Computed values

At the DFT (LDA) level, the (100) surface of FeNi6 (C2/m) (4.1 Å film) shows a workfunction of 4.90 eV.

According to PW91, cubic Mg$_{3}$P$_{2}$ (magnesium phosphide) (Pn-3m) has an atomic volume of 21.8 Å³/atom. In the lab, Mg3P2 (Pn-3m) shows a volume of 20.75 Å³/atom (diffraction).

At the DFT-HSE06 level, rhombohedral NaLiVBiO$_{6}$ (R3) shows a calculated electronic band gap of 2.34 eV.

According to DFT-PBE, a neutral missing Al atom (next to 8 Al, 1 Nb, 2 Ta and 1 Ti) in orthorhombic TiTaNbAl$_{9}$ (Fmm2) (36-atom cell) has a density of states N(E) averaged over approximately E$_{F}$ ± 0.4 eV of 0.382 states/eV per atom.

At the DFT-PBEsol level, the (10-10) facet of trigonal SnO$_{2}$ (tin dioxide) (P3$_{1}$21) (7.6 Å film) shows an ionisation energy of 6.96 eV. When SnO2 (rutile, P42/mnm) is measured, the ionisation energy is 8.5 eV.

According to DFT-PBE, neutral O in an interstitial position in orthorhombic Ag$_{5}$CuSn$_{2}$ (Pmm2) (32-atom cell, from the pure elements) (remark: doubtful: it includes the strain energy of another functional's geometry) has a defect formation energy of 0.28 eV.

According to DFT-PBEsol, the (1 1 1) cubic YTh$_{3}$ surface (Pm-3m) (8.6 Å film) has a workfunction of 3.71 eV.

At the DFT-PBEsol level, cubic MgCd$_{3}$O$_{4}$ (Pm-3m) shows an atomic volume of 12.4 Å³/atom.

At the DFT-r2SCAN level, the (111) surface of Ru (Fm-3m) (13.2 Å film) (remark: doubtful: it includes the strain energy of another functional's geometry) shows a surface energy per unit area of 2.48 J/m².

At the MACE-MPA-0+D3(BJ) (machine-learned potential) level, the (11-20) rhombohedral ScInO$_{3}$ surface (R3c) (8.1 Å film) shows a surface energy per unit area of 1.65 J/m².

According to DFT (LDA), the (10-10) hexagonal WAl$_{5}$ surface (P6$_{3}$22) (12.8 Å film) (remark: doubtful: it includes the strain energy of another functional's geometry) has a surface energy per unit area of 2.25 J/m².

At the DFT-PBE level, the (110) surface of Sc2InAl2N5 (C2/m) (5.9 Å film) shows a calculated electronic band gap of 0.56 eV.

At the SCAN level, N incorporated on the C sublattice (site 3 of 5) in triclinic Si$_{6}$C$_{5}$Ge (P1) (1 in 10) shows a density of states N(E) averaged over approximately E$_{F}$ ± 0.4 eV of 0.116 states/eV per atom.

At the DFT-PBE level, tetragonal CuAgAl$_{2}$S$_{4}$ (I-4) shows a conduction-band effective mass of 0.21 m0.

At the DFT-PBE level, tetragonal Sc$_{2}$PBrCl$_{2}$ (P4/mmm) shows a B$_{0}$ of 59 GPa.

According to PET-OMAD-S (machine-learned potential), a neutral missing C atom (3-fold site) in rhombohedral NbSiC$_{2}$ (R3m) (28-atom cell, from the pure elements) has a defect formation energy of 1.38 eV.

According to SevenNet-0 (machine-learned potential), rhombohedral Na$_{2}$TaNbO$_{6}$ (R3) has a heat of formation of -2.57 eV atom⁻¹.

According to DFT-PBEsol, In incorporated on the Mg sublattice in tetragonal MgZnO$_{2}$ (P4/mmm) (1 in 8) has a substitutional energy of 4.51 eV.

According to DFT (LDA), the (11-20) surface of CoCuSn2 (P-3m1) (6.0 Å film) (remark: doubtful: it includes the strain energy of another functional's geometry) has a surface energy per unit area of 1.39 J/m².

According to SCAN, ZrBr4 (P2/c) (remark: doubtful) has a conduction-band effective mass of 2.82 m0.

According to DFT-r2SCAN, tetragonal strontium zirconate has an ε$_{s}$ of 44.8. In experiments on SrZrO3 (Pnma), the static permittivity is 30 (ceramic, at 7 GHz).

According to DFT-PBE, monoclinic Ge$_{3}$Si (Cm) has a calculated electronic band gap of 0.22 eV.

At the DFT-PBEsol level, neutral O in an interstitial position in rhombohedral Hf$_{3}$Zr$_{2}$N$_{5}$ (R-3m) (40-atom cell) shows a density of states N(E) averaged over approximately E$_{F}$ ± 0.4 eV of 0.282 states/eV per atom.

At the DFT-PBE level, the (0 0 1) orthorhombic HfZr$_{3}$O$_{8}$ surface (Immm) (10.4 Å film) shows an ionisation energy of 6.85 eV.

At the PBE+D3(BJ) level, 1T-tantalum disulfide shows a density of states N(E) averaged over approximately E$_{F}$ ± 0.2 eV of 0.465 states/eV per atom and a Fermi-surface average of v$_{F}$ of 5.599 10⁵ m/s.

At the EAM (force field) level, the (100) surface of Au5Ag (C2/m) (21.5 Å film) shows a surface energy per unit area of 1.00 J/m².

According to DFT-r2SCAN, the (1 1 0) orthorhombic Ti$_{2}$HgSn surface (Pmmm) (9.7 Å film) (remark: doubtful: it includes the strain energy of another functional's geometry) has a surface energy per unit area of 1.11 J/m².

According to DFT-r2SCAN, the (10-10) cinnabar mercury telluride surface (13.7 Å film) has an EA of 4.02 eV. Experimentally, HgTe (F-43m) has an electron affinity of 5.5 eV.

According to DFT-PBE, Se incorporated on the Br sublattice in rhombohedral LiNaClBr (R3m) (under -1.5% of biaxial strain in the (0001) plane, 1 in 7) has a total magnetization of the cell of 1 Bohr magnetons and a largest atomic spin magnetic moment of 0.485 Bohr magnetons.

According to PBE+D3, monoclinic Bi$_{2}$Sb$_{2}$STe$_{2}$Se$_{3}$ (Pm) (remark: doubtful: the gap is so narrow that the bands may be inverted) has a conduction-band effective mass of 0.15 m0.

At the DFT-r2SCAN level, a neutral missing N atom (site 2 of 3) in trigonal GaAl$_{5}$N$_{3}$As$_{3}$ (P3m1) (48-atom cell) shows a density of states N(E) averaged over approximately E$_{F}$ ± 0.4 eV of 0.129 states/eV per atom.

According to DFT-PBEsol, tetragonal Ca$_{2}$CuAl$_{7}$ (P4mm) has a density of states N(E) averaged over approximately E$_{F}$ ± 0.4 eV of 0.273 states/eV per atom.